Q: What does HSE06 give for B3 magnesium telluride?
A: The calculated minimum vertical band gap is 3.261 eV.
In the lab, MgTe (F-43m) shows a band gap of 3.5 eV (quoted in the Experimental column of Table 1).

Q: What does PET-MAD-S 1.6 (machine-learned potential) give for In2 N3 Sc1 (P3m1)?
A: The elastic stiffness c44 is 42.32 GPa, the ν_H is 0.332, the longitudinal wave speed c_L in a polycrystal is 5.953 km s⁻¹, the transverse acoustic velocity v_T in polycrystalline form is 2.985 km s⁻¹ and the elastic Debye temperature θ_D is 401.8 K.

Task: estimate the LDA result for sulfur (P3_221) (+1.5% uniaxial strain along [0001]) (remark: doubtful: it relaxed to a cell whose proportions differ from the given one's by over 8%).
Answer: cell volume per atom 21.5 Å³/atom
When unstrained S (Fddd) is measured, the volume is 26.15 Å³/atom (293 K, diffraction).

Task: estimate the r2SCAN+SOC result for ordered Mg0.5Zn0.5Zr (P4mm).
Answer: mean density of states in a window of roughly ±0.2 eV centred on E_F 0.711 states/eV per atom and average v_F 3.538 10⁵ m/s